DFT results

Q: What does rev-vdW-DF2 give for Cr4Al (C2/m)?
A: The average DOS within approximately ±0.4 eV of the Fermi level is 0.688 states/eV per atom.

Task: estimate the DFT-LDA result for Au4V (C2/m).
Answer: average DOS within approximately ±0.4 eV of the Fermi level 0.821 states/eV per atom and largest single-site spin moment (m_max) 1.901 Bohr magnetons
In the lab, Au4V (I4/m) shows an ordered moment of 1 μB (for V, pulsed-field magnetization).